Calculated properties

crystal & space group & case & experiment & functional & remark & result \\
\hline
rhombohedral indium gallium sulfide (InGaS3) & R3c & - & - & PBE+D3 & - & stiffness matrix element C44 9.62 GPa; ν_VRH 0.392; speed of sound (longitudinal, polycrystalline) 4.672 km s⁻¹; transverse sound velocity vt of the polycrystalline aggregate 1.968 km s⁻¹; θD from elastic constants 242.4 K \\
orthorhombic lead tin oxide (Pb3SnO4) & Pmm2 & - & - & rev-vdW-DF2 & - & volume 19.8 Å³ per atom \\
211 MAX phase Nb2AlC & - & neutral aluminum-on-carbon antisite defect (Al_C), 32-atom supercell, referenced to the pure elements & - & DFT-PBE & doubtful: it includes the strain energy of another functional's geometry & ΔEf 6.12 eV \\
MgLa2TiO6 & P21/c & (010) surface, 8.4 Å film & - & DFT-PBE & - & calculated energy gap 3.07 eV \\
trigonal In3PAsSb & P3m1 & - & - & SevenNet-0 (machine-learned potential) & - & Hill-averaged shear modulus GH 13.74 GPa; polycrystalline Young's modulus (Hill) 36.93 GPa; stiffness matrix element C11 57.53 GPa; stiffness matrix element C12 29.50 GPa; stiffness matrix element C13 29.10 GPa; stiffness matrix element C33 65.35 GPa \\
tetragonal ordered Zn0.25Cd0.75Se & I-42m & nanosheet, 2 ML & - & PBE+D3(BJ) & - & hole conductivity effective mass (directional harmonic mean) 0.554 m_e \\
FeSi-type chromium monosilicide & - & neutral hydrogen in an interstitial position (H_i), supercell of 32 atoms & - & optB86b-vdW & - & density of states within about 0.4 eV of the Fermi energy 0.974 states/eV per atom; spin polarization near EF 0.17 %; cell spin magnetic moment 0.118 μ_B; largest local magnetic moment (spin contribution) 0.011 μ_B \\
Sc5AlN6 & C2/m & (100) surface, 9.4 Å film & - & SevenNet-0 (machine-learned potential) & - & surface energy 2.19 J m-2 \\
MoTe2 & - & neutral Te vacancy in a sheet, 36-atom cell & - & DFT-HSE06 & doubtful & ionization potential 5.22 eV \\
trigonal palladium thiophosphate & P-3m1 & - & volume = 22.54 Å³/atom (diffraction) & r2SCAN+D3(BJ) & - & volume 22.7 Å³ per atom \\
gallium phosphide & - & (110) slab, d_slab = 3.8 Å & electron affinity = 3.45 eV (single crystal, (110) face, cleaved surface, approximate preliminary value, photoemission) & DFT-PBEsol & - & CBM depth below vacuum 3.82 eV \\
monoclinic potassium silver selenide (KAg3Se2) & C2/m & - & optical gap = 1.0 eV (roughly, an indirect gap, at an unstated temperature, by UV–vis spectroscopy) & PBE0 & - & calculated largest energy gap near the Fermi level 1.530 eV; calculated energy separation between the highest filled and lowest empty states 1.530 eV \\
manganese bismuth telluride (MnBi2Te4) & - & nanosheet & - & DFT-r2SCAN & - & largest local magnetic moment (spin contribution) 4.396 μ_B \\
monoclinic SiGeN2O & P2_1 & - & - & DFT-r2SCAN & - & incompressibility 103 GPa \\
B2 MgPd & - & neutral vacancy on the palladium sublattice (V_Pd), 32-atom cell, Mg-rich growth conditions & - & DFT-r2SCAN & - & ΔEf 0.08 eV \\
NbWTe4 & Cm & sheet, 1 layer & - & DFT (LDA) & - & density of states within about 0.2 eV of the Fermi energy 0.683 states/eV per atom \\
monoclinic Si3SnGe2 & Cm & - & - & GFN1-xTB (tight binding) & - & volume 24.1 Å³ per atom \\
rhombohedral TaCu intermetallic & R-3m & - & - & MACE-MPA-0 (machine-learned potential) & - & volume 15.3 Å³ per atom \\
orthorhombic PdSeS & Pca2_1 & - & - & revPBE & doubtful: it includes the strain energy of another functional's geometry & E_f -0.15 eV atom⁻¹ \\
monoclinic ordered Cs0.5K1.5S3 & Cm & - & - & PET-OMAD-S+D3(BJ) (machine-learned potential) & - & Hill-averaged shear modulus GH 11.74 GPa; polycrystalline Young's modulus (Hill) 29.98 GPa; highest phonon frequency at q = 0 for the cell used in the calculation 458.8 1/cm; ν_VRH 0.277; speed of sound (longitudinal, polycrystalline) 3.644 km s⁻¹; transverse sound velocity vt of the polycrystalline aggregate 2.023 km s⁻¹ \\
cadmium telluride & - & - & volume = 34.01 Å³/atom (diffraction) & DFT-PBEsol & doubtful & volume 34.2 Å³ per atom \\
monoclinic In6Te3Se2S & Cm & - & - & SevenNet-l3i5+D3(BJ) (machine-learned potential) & - & volume 29.2 Å³ per atom \\
Ti4HgPbC2 & P-6m2 & neutral Ti interstitial, 32-atom cell, from the pure elements & - & MACE-MPA-0 (machine-learned potential) & - & ΔEf 3.66 eV \\
monoclinic Mg2Cd2ZnHgO6 & Cm & - & - & DFT-PBEsol & - & E_f -1.50 eV atom⁻¹ \\